Calculated properties

| Crystal | Symmetry | System | Theory | Remark | Result | measured |
|---|---|---|---|---|---|---|
| hcp Pd | P63/mmc | -1% biaxial strain in the (10-10) plane | DFT (PBEsol) | without LO-TO splitting | highest phonon wavenumber at q = 0 (without LO–TO splitting) 231 cm⁻¹ | - |
| LiScS2 | R-3m | - | PET-OMAD-S+D3(BJ) (machine-learned potential) | - | minimum optical phonon frequency ω_min at the Γ point (imaginary modes negative) 213.2 cm⁻¹ | - |
| Sc2InN3 | C2/m | - | DFT-LDA | - | average volume per atom 11 Å³/atom | - |
| Na5FBr4 | I4/mmm | - | SevenNet-0 (machine-learned potential) | - | average volume per atom 27 Å³/atom | - |
| 18H-SiC | - | - | PET-OMat-S (machine-learned potential) | - | average volume per atom 10 Å³/atom | SiC (R3m): volume 10.35 Å³/atom (diffraction) |
| ordered Sn0.8Ge0.2SSe | P3m1 | - | PET-OMat-S+D3(BJ) (machine-learned potential) | without LO-TO splitting | highest phonon wavenumber at q = 0 (without LO–TO splitting) 340 cm⁻¹ | - |
| BN | - | free-standing 2D crystal | revPBE+D3(BJ) | - | directionally averaged hole effective mass (harmonic mean) 0.646 m_e | - |
| Na2TiMoO6 | R3 | - | rSCAN | doubtful | directionally averaged hole effective mass (harmonic mean) 3.022 m_e | - |
| ordered Al0.5Ga0.5As0.5P0.5 | Pmm2 | biaxially strained by -2.4% in the (010) plane | GFN1-xTB (tight binding) | - | strain energy per atom 10.49 meV atom⁻¹; avg. in-plane stress (+ = tension) -3.200 GPa | - |
| cubic perovskite RbZnF3 | Pm-3m | biaxially strained by -1% in the (110) plane | PET-OMAD-S (machine-learned potential) | - | average volume per atom 14 Å³/atom | unstrained RbZnF3 (P63/mmc): volume 14.50 Å³/atom (diffraction) |
| RhMg | Pm-3m | using the RhAl cell parameters | DFT (PBEsol) | doubtful | average band velocity magnitude at E_F 6.534 10⁵ m/s | - |
| Pb3ZrTi2O9 | Cmmm | - | r2SCAN meta-GGA | - | calculated band gap 2.4 eV | - |
| ordered Mo0.5W0.5O3 | P4mm | +2.4% (110) biaxial strain, out-of-plane dimension fixed | CHGNet 0.3.0 (machine-learned potential) | - | avg. in-plane stress (+ = tension) 7.909 GPa | - |
| SnReS4 | - | free-standing 2D crystal | PBEsol+SOC | - | electronic DOS in a window of about ±0.2 eV centered on the Fermi energy 0.174 states/eV per atom | - |
| MgZnGeO4 | Imma | under uniaxial strain of +2% in the [100] direction | DFT (PBEsol) | - | average volume per atom 11 Å³/atom | - |
| ZnPb3O4 | P4mm | on the lattice of ZnSn3O4 | PBE0@PBE | - | calculated band gap 2.7 eV | - |
| CsSnI2Br | P4/mmm | +2.4% (001) biaxial strain, out-of-plane dimension fixed | DFT-LDA | - | minimum optical phonon frequency ω_min at the Γ point (imaginary modes negative) -99.21 cm⁻¹ | - |
| CaNi4O8 | R-3m | biaxially strained by -3.6% in the (0001) plane | DFT (PBE) | doubtful | electronic DOS in a window of about ±0.4 eV centered on the Fermi energy 0.524 states/eV per atom; spin polarization around the Fermi energy 49.08 % | - |
| Ta2O5 | Cmmm | biaxially strained by -2% in the (100) plane | DFT (PBE) | - | minimum optical phonon frequency ω_min at the Γ point (imaginary modes negative) -124.6 cm⁻¹; mean high-frequency relative permittivity 5.354; zero-frequency electronic refractive index (directional average) 2.314 | unstrained Ta2O5 (phase not stated): electronic permittivity 4.84 (refractive index squared), refractive index 2.28 (at 400 nm) |
| MnZn4S5 | P3m1 | P3m1 ordering, 20% unlike pairs | DFT (PBE) | - | magnetic moment 0.5 μB per atom | - |
| Cd2As2O7 | Fd-3m | - | DFT (PBEsol) | - | average volume per atom 11 Å³/atom | Cd2As2O7 (C2/m): volume 13.55 Å³/atom (293 K, diffraction) |
| zinc-blende GaN | - | - | r2SCAN meta-GGA | - | average volume per atom 11 Å³/atom | GaN (P63mc): volume 11.52 Å³/atom (diffraction) |
| ordered In0.5Ga0.5S | P6_3mc | - | vdW-DF-cx | without LO-TO splitting | highest phonon wavenumber at q = 0 (without LO–TO splitting) 327 cm⁻¹ | - |
| Cu6SeS5 | Cm | -2.4% (010) biaxial strain, out-of-plane dimension fixed | r2SCAN meta-GGA | - | electronic DOS in a window of about ±0.4 eV centered on the Fermi energy 0.326 states/eV per atom; avg. in-plane stress (+ = tension) -5.058 GPa | - |
| WAl4 | Cm | biaxially strained by +1% in the (010) plane | DFT (PBE) | - | distance from tungsten to the furthest atom in its first coordination sphere 2.865 Å; out-of-plane strain normal to (010) -0.527 % | - |
| AgCu3Ni2Sn2 | Pmm2 | - | LAK | doubtful: it includes the strain energy of another functional's geometry | enthalpy of formation 0.2 eV/atom | - |
| Ti4CrFe2Co | R3m | - | DFT (PBE) | - | enthalpy of formation -0.3 eV/atom | - |
| ordered Rb0.5Na0.5PbI3 | P4/mmm | - | SevenNet-l3i5 (machine-learned potential) | - | enthalpy of formation -0.9 eV/atom | - |
| Y3Sc2GaN6 | P3m1 | +1.6% (11-20) biaxial strain, out-of-plane dimension fixed | DFT (PBEsol) | doubtful: the gap is so narrow that the bands may be inverted | directionally averaged hole effective mass (harmonic mean) 0.599 m_e | - |
| MoP | P-6m2 | -1.2% biaxial strain in the (0001) plane | rSCAN | - | electronic DOS in a window of about ±0.2 eV centered on the Fermi energy 0.357 states/eV per atom; average band velocity magnitude at E_F 6.618 10⁵ m/s; strain energy per atom 5.326 meV atom⁻¹; avg. in-plane stress (+ = tension) -4.982 GPa | - |
| AgTe | F-43m | - | SCAN | doubtful: it includes the strain energy of another functional's geometry | relative energy vs. the Pnma polymorph 136.9 meV atom⁻¹ | - |
| GeZr2O6 | C222 | - | HSE06 hybrid DFT | - | calculated band gap 6.1 eV | - |